Task: estimate the PBE0 result for dreyerite (BiVO4) (remark: without LO-TO splitting).
Answer: highest-frequency Γ mode without LO–TO splitting 907 cm^-1
Measurements on BiVO4 (I41/amd) find a highest zone-centre phonon of 858 cm⁻¹ (Raman).

Q: What does BEEF-vdW give for Y2ZrTaAs2 [Immm, No. 71]?
A: The D(E) averaged from about 0.4 eV below to about 0.4 eV above EF is 0.775 states/eV per atom and the ΔE_mix vs. I4/mmm YZrAs and I4/mmm YTaAs is 16.12 meV per atom.

Q: What does HSE06 hybrid DFT give for SrGeF6 [Fm-3m, No. 225]?
A: The average volume per atom is 18.7 A^3/atom.

Q: What does spline MEAM (force field) give for Si-III (+1% biaxial strain in the (110) plane)?
A: The E(ε) − E(0) is 3.687 meV per atom and the average in-plane normal stress (+ tensile, − compressive) is 2.939 GPa.

Q: What does DFT (PBEsol) give for Ti2PdCoZn2In2 [P-4m2, No. 115]?
A: The D(E) averaged from about 0.2 eV below to about 0.2 eV above EF is 0.355 states/eV per atom.

Q: What does HSE06 hybrid DFT give for K2ZnCl4 [I4/mmm] (on the lattice of Rb2ZnCl4) (remark: without LO-TO splitting)?
A: The highest-frequency Γ mode without LO–TO splitting is 202 cm^-1.

Task: estimate the r2SCAN meta-GGA result for NaCl-type BaS.
Answer: average volume per atom 33.1 A^3/atom
When it is measured, the volume is 32.58 Å³/atom (diffraction).

Task: estimate the r2SCAN meta-GGA result for TiMoSi2C4 [P3m1, No. 156] (at 4 GPa).
Answer: D(E) averaged from about 0.2 eV below to about 0.2 eV above EF 0.221 states/eV per atom

Task: estimate the HSE06+D3(BJ) result for 1T-HfSe2.
Answer: theoretical energy gap 1.17 eV
When HfSe2 (P-3m1) is measured, the band gap is 1.1 eV.

Q: What does optB88-vdW give for ZrTi3S7Se [P3m1, No. 156]?
A: The average volume per atom is 20.4 A^3/atom.

Task: estimate the DFT (PBEsol) result for ScAg2InO4 [P-3m1].
Answer: lowest optical-branch frequency at the BZ center (negative for an imaginary mode) 32.68 cm^-1, mean electronic dielectric constant ε∞ 5.943, mean κ_lat (T = 300 K) 15.81 W/(m K), κL along the c axis at 300 K 19.30 W/(m K), direction-averaged lattice contribution to the thermal conductivity at 300 K with every element isotopically pure 15.86 W/(m K) and long-wavelength refractive index n∞ averaged over polarisation directions 2.438

Task: estimate the r2SCAN meta-GGA result for NiPtCu8 [P4/m, No. 83] (+0.8% biaxial strain in the (001) plane).
Answer: cell length a 5.736 angstrom, lattice parameter c 3.593 angstrom, mass density 10.71 g/cc, avg. NN distance rNN 2.510 angstrom, distance from platinum to the closest atom in its first coordination shell 2.593 angstrom and d_max from Pt to its first coordination shell 2.607 angstrom